[PET-OMAD-S (machine-learned potential)] Li2ZnCdAs2 (lithium zinc cadmium arsenide) (P-4m2, tetragonal): bulk elastic modulus = 54 GPa
[DFT-r2SCAN] Cs2PtI6 (cesium platinum iodide) (Fm-3m, cubic): bulk elastic modulus = 10 GPa
[DFT-PBEsol] rock-salt SrS (Fm-3m, cubic), ε_biax = -0.75% in the (001) plane: computed minimum direct band gap = 2.728 eV [lab value: unstrained SrS (NaCl structure, Fm-3m): smallest direct gap 4.83 eV (2 K, at X)]
[DFT-PBE] ZrTiGe2 (zirconium titanium germanide) (R-3m, rhombohedral): V/N = 19.1 A^3/atom
[DFT-PBEsol] KRh2P2 (potassium rhodium phosphide) (I4/mmm, tetragonal) (remark: without LO-TO splitting): ω_max(Γ) = 391 cm^-1
[DFT-PBEsol] Ba (Im-3m), -1.2% uniaxial strain along [111]: V/N = 57.5 A^3/atom [lab value: unstrained Ba (Im-3m): volume 62.50 Å³/atom (5 K, diffraction)]
[DFT-PBEsol] Cu3Sn (P63/mmc): ρ = 9.284 g/cc, average nearest-neighbor distance = 2.601 Å, cell length a = 5.492 Å, unit-cell edge length c = 4.236 Å, avg. NN distance at the Cu site (12 neighbors) = 2.686 Å [lab value: Cu3Sn (phase not stated): density 8.9 g/cm³ (298 K)]
[DFT-PBEsol] NaSnSi (sodium tin silicide) (P4/nmm, tetragonal): V/N = 26.1 A^3/atom